First-principles data

GaTeI (space group Pnnm)
functional: HSE06+D3
calculated least direct gap: 2.43 eV
density: 5.48 g/cm³
energy above competing phases: -28 meV/atom
observed: GaTeI (phase not stated): density 4.75 g/cm³

TiSe (space group P63mc)
functional: hybrid DFT (HSE06)
calculated least direct gap: 1.11 eV
density: 4.20 g/cm³
energy above competing phases: 226 meV/atom

KNbO3 (potassium niobium oxide) (space group R-3)
functional: r²SCANh
calculated least direct gap: 5.40 eV
calculated band gap with spin-orbit coupling: 5.31 eV
density: 3.96 g/cm³
energy above competing phases: 29 meV/atom
observed: KNbO3 (orthorhombic, Amm2): density 4.617 g/cm³

NdClF2 (space group R-3m)
functional: hybrid DFT (HSE06)
remark: 4f levels left out
calculated least direct gap: 7.18 eV

ThOTe (space group P4/nmm)
functional: hybrid DFT (HSE06)
calculated least direct gap: 0.89 eV
observed: optical gap 1.45 eV (at an unstated temperature, by optical absorption, on a single crystal)

Rb2PdTeS (space group Imm2)
functional: hybrid DFT (HSE06)
calculated least direct gap: 2.37 eV

Cd4Sb4AsP3 (space group C2)
functional: DFT (r2SCAN)
calculated least direct gap: 0.87 eV

Rb2SeHI (space group R3m)
functional: hybrid DFT (HSE06)
calculated least direct gap: 4.17 eV
calculated band gap with spin-orbit coupling: 4.00 eV

galena (PbS) (space group Fm-3m)
functional: hybrid DFT (HSE06)
calculated least direct gap: 0.85 eV
calculated band gap with spin-orbit coupling: 0.35 eV
density: 7.49 g/cm³
energy above competing phases: -327 meV/atom
observed: smallest direct gap 0.41 eV (rocksalt, 300 K), band gap 0.42 eV (300 K), density 7.5 g/cm³ (300 K)

DySi3O (space group P-3m1)
functional: hybrid DFT (HSE06)
remark: 4f levels left out
calculated least direct gap: 1.68 eV

Sn7Au6Si3P12 (space group C2)
functional: hybrid DFT (HSE06)
calculated least direct gap: 0.53 eV

GdYN2 (gadolinium yttrium nitride) (space group R-3m)
functional: hybrid DFT (HSE06)
calculated least direct gap: 0.99 eV